{"compound": "MgHgTe₂", "space_group": "Pmn2₁", "system": "substitutional In impurity at the Hg site, 1 in 8", "method": "DFT (LDA)", "remark": "doubtful: it includes the strain energy of another functional's geometry", "substitutional energy [eV]": 0.39}
{"compound": "NbRh", "space_group": "Pmma", "method": "mBEEF", "DOS within ~0.4 eV of E_F [states/eV per atom]": 0.929}
{"compound": "ScPd₈", "space_group": "C2/m", "method": "DFT-PBEsol", "average volume per atom [Å³ per atom]": 14.9}
{"compound": "Fe₃Co₄Ge", "space_group": "P4/mmm", "system": "substitutional Cu impurity at the Co site, 1 in 16", "method": "DFT (r2SCAN)", "lattice constant a [Å]": 4.032, "c-axis lattice parameter [Å]": 5.710, "average distance from the dopant site to its 8 nearest neighbors [Å]": 2.486, "volume change per atom [%]": 0.337}
{"compound": "Ca2AgGaN", "space_group": "P21/m", "system": "(001) surface, 7.4 Å film", "method": "DFT-PBEsol", "workfunction [eV]": 2.49}
{"compound": "Ti₄MoN₄", "space_group": "I4/m", "method": "r²SCAN+SOC", "calculated band gap [eV]": 0.00}
{"compound": "Cd₂HgS₂Se", "space_group": "I-4m2", "system": "neutral Se-on-S antisite, 30-atom cell", "method": "SCAN+rVV10", "calculated largest spacing between adjacent energy levels near the Fermi level [eV]": 0.547, "calculated HOMO-LUMO energy gap ΔE_HL [eV]": 0.547}
{"compound": "NaGaSi", "space_group": "P-3m1", "system": "substitutional Mg impurity at the Na site, 1 in 18", "method": "DFT (r2SCAN)", "lattice constant a [Å]": 4.087, "c-axis lattice parameter [Å]": 9.304, "average distance from the dopant site to its 12 nearest neighbors [Å]": 3.253, "volume change per atom [%]": -1.014}
{"compound": "Ag8SbP2", "space_group": "C2/m", "method": "DFT-PBEsol", "calculated band gap [eV]": 0.00}
{"compound": "Ti₂In₂N", "space_group": "R-3m", "system": "neutral O in an interstitial position, 35-atom cell, from the pure elements", "method": "BEEF-vdW", "remark": "doubtful: it includes the strain energy of another functional's geometry", "ΔE_f [eV]": -2.32}
{"compound": "ZrAuZn2", "space_group": "Fm-3m", "system": "(110) surface, 4.5 Å film", "method": "r²SCAN+SOC", "surface energy γ [J/m2]": 1.15}
{"compound": "Ca₂MgZn₃", "space_group": "R-3m", "system": "substitutional Ga impurity at the Zn site, 1 in 12", "method": "PBEsol+D3(BJ)", "DOS within ~0.4 eV of E_F [states/eV per atom]": 0.579}
{"compound": "Nb4W3Mo4", "space_group": "C2/m", "system": "(110) surface, 8.9 Å film", "method": "DFT-PBEsol", "workfunction [eV]": 4.32}
{"compound": "NbPtGe", "space_group": "Pnma", "method": "rev-vdW-DF2", "DOS within ~0.4 eV of E_F [states/eV per atom]": 0.608}
{"compound": "ErTiGe", "space_group": "P4/nmm", "method": "LDA+U", "magnetization M [μ_B/atom]": 0.81, "experiment": "saturation moment per atom 2.767 μB (polycrystal, in a saturating field, 2 K, magnetisation isotherm up to 7 T)"}
{"compound": "BaNiGa2", "space_group": "Cmcm", "system": "Fe substituting for Ni, 1 in 8", "method": "DFT-PBEsol", "substitutional energy [eV]": 1.12}